PtMgCdSb (F-43m) by PET-OMAD-S (machine-learned potential) => formation energy -0.17 eV/atom
Co4Si (I4/m) by hybrid DFT (HSE06) => formation energy -0.31 eV/atom
PbSn8Si (I-4), constrained to the Sn8GeSi lattice by DFT (PBEsol) (remark: without LO-TO splitting) => highest optical phonon frequency at Γ 334 cm⁻¹
SnZnLi2Te4 (I-42m) by PET-OMat-S (machine-learned potential) => C44 12.76 GPa, Poisson's ratio (Voigt–Reuss–Hill average) 0.308, aggregate compressional wave velocity VP 3.001 km s⁻¹, transverse sound velocity vt of the polycrystalline aggregate 1.581 km s⁻¹, Debye temperature ΘD from the average sound velocity 165.8 K
MoNbCSn (P-3m1) by hybrid DFT (HSE06) (remark: doubtful: it includes the strain energy of another functional's geometry) => formation energy -0.26 eV/atom
Ni2TaB4 (Immm) by DFT (r2SCAN) => average DOS within approximately ±0.2 eV of the Fermi level 0.368 states/eV per atom
Zn2CdMgS4 (I-42m) by PET-OMAD-S+D3(BJ) (machine-learned potential) (remark: without LO-TO splitting) => highest optical phonon frequency at Γ 390 cm⁻¹
CsKSeS (P3m1) by WC => volume 36.4 Å³ per atom
In2ScYN4 (Pmm2), -3% [001] uniaxial strain by GW (G0W0 from HSE06) => theoretical smallest valence-to-conduction band gap at the same k-point 2.984 eV
YScGe2 (Amm2) by DFT (r2SCAN) => dimensionless electron–phonon coupling λel-ph 0.316, electron mean free path (EMFP) at 300 K 7.096 nm
AlGdO3 (R-3c) by r²SCANh => theoretical band gap 6.26 eV [measured: AlGdO3 (Pnma): optical gap = 7.08 eV (host exciton energy)]
4H-Ge, -0.8% [11-20] uniaxial strain by DFT (LDA) => lowest optical phonon frequency at Γ (imaginary shown as negative) 46.89 cm⁻¹
CuPt3Ca2 (R-3m) by DFT (r2SCAN) => average DOS within approximately ±0.4 eV of the Fermi level 0.464 states/eV per atom
NaHS (I4mm) by DFT (PBEsol) => volume 18.7 Å³ per atom
GaRu2Mn (R-3m) by rev-vdW-DF2 => magnetic moment per atom 0.00 μB/atom
Zr2NbTe2 (I4/mmm) by HSE06+D3(BJ) => formation energy -0.83 eV/atom
D022 Ni3Ta, under biaxial strain of -2.4% in the (001) plane by PET-OMat-S (machine-learned potential) (remark: without LO-TO splitting) => highest optical phonon frequency at Γ 264 cm⁻¹
Zr2VIn (P4/mmm) by DFT (PBEsol) => K0 114 GPa
CoGe2 (Cmce), +1.5% biaxial strain in the (001) plane by DFT (r2SCAN) => lattice constant a 10.95 Å, lattice constant b 5.687 Å, lattice parameter c 5.550 Å, calculated density 7.846 g/cm³, average distance from each atom to its closest neighbor 2.459 Å, smallest first-neighbour distance of germanium 2.459 Å [measured: unstrained CoGe2 (face-centered orthorhombic): density = 7.5 g/cm³]
GaAu2Sc (Fm-3m) by AM05 => average DOS within approximately ±0.2 eV of the Fermi level 0.430 states/eV per atom, mean magnitude of the group velocity on the Fermi surface 7.526 10⁵ m/s
Sc2Zr3N4 (P-3m1) by PET-OMAD-S (machine-learned potential) => lowest optical phonon frequency at Γ (imaginary shown as negative) 79.91 cm⁻¹
InCuSiS4 (I-4), under biaxial strain of +1% in the (001) plane by vdW-DF-cx => theoretical band gap 1.63 eV
ZnSbS (Pmn21), on the lattice of CoSbS by AM05 => average DOS within approximately ±0.2 eV of the Fermi level 0.341 states/eV per atom
SnLiAs (R-3m) by rVV10 (remark: without LO-TO splitting) => highest optical phonon frequency at Γ 315 cm⁻¹
Ba2CsF5 (I4/mmm) by hybrid DFT (HSE06) => theoretical smallest valence-to-conduction band gap at the same k-point 7.956 eV
GaCe3O (Pm-3m) by DFT (PBEsol) => volume 21.2 Å³ per atom
InGa3Te3Se (P3m1), +1.5% biaxial strain in the (0001) plane by DSH => theoretical smallest valence-to-conduction band gap at the same k-point 1.228 eV
ZnMoNbTi (P4mm) by DFT (r2SCAN) => volume 16.0 Å³ per atom
Hg4As5P3 (P1) by SOGGA (remark: doubtful) => orientationally averaged electronic relative permittivity εr,∞ 16.08, directionally averaged long-wavelength refractive index 4.010
HfAg2Cs2Se4 (C222) by MACE-MPA-0 (machine-learned potential) => K0 20 GPa
TaSn2S3Te3 (P3m1) by r²SCAN+rVV10 => formation energy -0.42 eV/atom
RhTa5 (P4/mmm) by DFT (PBEsol) => volume 16.9 Å³ per atom